Calculated properties

1. AlN (aluminium nitride) (space group P-6m2): SCAN calculated bandgap 2.37 eV [measured: AlN (wurtzite, P63mc): band gap = 6.2 eV (300 K, direct)]
2. ordered Hf0.25Zr0.25Ti0.5O2 (space group P2): r2SCAN calculated bandgap 3.27 eV
3. AlBAs2(11-20) surface (space group R3m), 12.8 Å thick film: HSE06 calculated bandgap 0.79 eV
4. NaRhO2 (space group R-3m): r2SCAN calculated bandgap 1.73 eV [measured: band gap = 1.8 eV (298 K, UV-vis diffuse reflectance)]